compound & space group & case & method & remark & result & measured \\
\hline
ordered ScAs0.5Sb0.5 & No. 123 & P2/m ordered phase, 67% dissimilar pairs & DFT-PBEsol & - & volume 22.3 Å³ per atom & - \\
Fe2NiB & No. 82 & - & r2SCAN+rVV10 & - & net moment 1.38 μB per atom & - \\
Co5Cu & No. 10 & (010) plane strained biaxially by +3%, remaining dimensions unchanged & TPSS & - & net moment 1.41 μB per atom & - \\
ScPd2Ga4 & No. 166 & -1% uniaxial deformation along [11-20] & DFT-PBEsol & - & density of states within about 0.2 eV of the Fermi level 0.335 states/eV per atom; energy relative to the unstrained cell 0.586 meV/atom; uniaxial stress, positive in tension -1.136 GPa & - \\
Pd2AuMg & No. 131 & +1% uniaxial deformation along [110] & DFT-r2SCAN & - & mean transverse strain -0.326 % & - \\
Mg2Hg3Zn2Te7 & No. 160 & (10-10) in-plane biaxial strain of -1.5% & DFT-HSE06 & - & calculated smallest direct gap 0.921 eV & - \\
Pd2CuPb & No. 59 & - & PET-OMat-S (machine-learned potential) & - & volume 16.8 Å³ per atom & - \\
Be2Mg3Se2Te3 & No. 160 & (0001) in-plane biaxial strain of -2% & DFT-HSE06 & - & volume 25.4 Å³ per atom & - \\
ZrNiGa & No. 194 & - & DFT-r2SCAN & - & density 7.663 g/cm³; mean distance to the nearest neighbour 2.563 Å; lattice constant a 4.165 Å; lattice constant c 6.335 Å; mean distance from the Ni site to its 3 nearest neighbours 2.405 Å & - \\
PtAl5 & No. 164 & - & DFT-r2SCAN & - & volume 15.7 Å³ per atom & - \\
YbMnIn5 & No. 123 & - & MACE-MPA-0 (machine-learned potential) & - & bulk modulus 45 GPa & - \\
NbNi4Al & No. 216 & - & MS-PBEl & - & energy of formation -0.33 eV per atom & - \\
Ta2Ru5Co & No. 123 & (100) in-plane biaxial strain of +3% & DFT-r2SCAN & - & lattice constant c 7.870 Å; density 13.29 g/cm³; mean distance to the nearest neighbour 2.678 Å; shortest distance from Ru to its first shell of neighbours 2.661 Å; longest distance from Ru to its first shell of neighbours 2.835 Å; strain normal to the (100) plane -3.552 % & - \\
V2TaC2 & No. 15 & - & DFT-r2SCAN & - & density 9.154 g/cm³; mean distance to the nearest neighbour 2.022 Å; lattice constant a 5.212 Å; lattice constant b 8.759 Å; lattice constant c 5.217 Å; β of the conventional cell 110.8 ° & - \\
BeCaO2 & I-42d & +1.5% biaxial strain in the (001) plane, other dimensions held & DFT-r2SCAN & - & median energy of the optical transitions 9.905 eV; energy relative to the unstrained cell 5.229 meV/atom; mean in-plane stress, positive in tension 5.747 GPa & - \\
Ir3CuAl4 & No. 139 & I4/mmm ordered phase, 50% dissimilar pairs & SevenNet-0 (machine-learned potential) & - & shear modulus (Hill average) 23.34 GPa; Young's modulus (Hill average) 67.20 GPa; highest zone-centre vibration of the computed cell 368.1 cm⁻¹; energy relative to the P4/mmm order -3.763 meV/atom; Poisson's ratio (Hill average) 0.440; longitudinal speed of sound in a polycrystal 4.380 km/s & - \\
ordered In0.875Ga0.125Se0.5S0.5 & No. 156 & (0001) in-plane biaxial strain of -1.5% & GW (G0W0@r2SCAN) & - & calculated band gap 1.85 eV & - \\
PbZn2O3 & No. 71 & external pressure of 2.5 GPa & r2SCAN+D3(BJ) & - & hole mass (harmonic mean over directions) 0.844 m_e & - \\
CrAu3 & Pm-3m & - & DFT (LDA) & - & volume 16.0 Å³ per atom & - \\
A15 Ti3Ir & No. 223 & +0.75% uniaxial deformation along [110] & DFT-r2SCAN & - & energy relative to the unstrained cell -1.783 meV/atom; uniaxial stress, positive in tension -0.684 GPa & - \\
CuZnS2O8 & No. 12 & - & DFT-r2SCAN & - & net moment 0.08 μB per atom & - \\
W4AlGeC2 & No. 187 & - & DFT-PBEsol & - & elastic constant C33 376.4 GPa; elastic constant C44 113.0 GPa; Poisson's ratio (Hill average) 0.312; longitudinal speed of sound in a polycrystal 5.149 km/s; transverse speed of sound in a polycrystal 2.693 km/s; elastic Debye temperature 380.1 K & - \\
C6H4F4Br2P2 & P-1 & - & r2SCAN+D3(BJ)-ATM & - & static permittivity 3.2 & - \\
Pb6SiO8 & No. 216 & - & B3LYP & - & calculated band gap 3.63 eV & - \\
Y2ScRu9 & No. 166 & - & SevenNet-0 (machine-learned potential) & - & bulk modulus 207 GPa & - \\
Pb6CdS7 & No. 139 & (001) in-plane biaxial strain of +0.5% & DFT-PBEsol & - & volume 25.1 Å³ per atom & - \\
tetragonal TlInTe2 & I4/mcm & -3% biaxial strain in the (100) plane, other dimensions held & LDA (VWN) & - & calculated smallest direct gap 0.431 eV & - \\
KCdFBrCl & No. 6 & Pm ordered phase, 43% dissimilar pairs & DFT-HSE06 & doubtful: it includes the strain energy of another functional's geometry & energy relative to the Pm order with 57% unlike pairs 1.188 meV/atom & - \\
ordered BaCu2In1.5Ga0.5 & No. 115 & - & PET-OMat-S (machine-learned potential) & - & volume 23.7 Å³ per atom & - \\
CaLa2TiO6 & No. 148 & - & DD-r2SCANH & - & calculated band gap 5.55 eV & - \\
ordered AgIn0.5Ga0.5Te2 & No. 121 & - & B1WC & - & calculated band gap 0.67 eV & AgIn0.5Ga0.5Te2 (alloy, I-42d): band gap 1.14 eV (film, optical absorption) \\
Ti3NbCN3 & No. 38 & - & DFT-r2SCAN & - & energy of formation -1.57 eV per atom & - \\